Calculated properties

| Formula | Symmetry | Case | Method | Average volume per atom [Å³ per atom] | observed |
|---|---|---|---|---|---|
| ordered Ga₀.₅Al₀.₅N | P2/m | - | MACE-MPA-0 (machine-learned potential) | 9.1 | - |
| L12-ordered Pt₃Cu | - | - | DFT (PBEsol) | 14.2 | - |
| BaSi₂ | P6/mmm | - | PBE+D3(BJ) | 24.4 | volume 26.87 Å³/atom (diffraction) |
| ordered Sn₀.₂Si₀.₈C | R3m | P = 9 GPa | r2SCAN meta-GGA | 11.0 | - |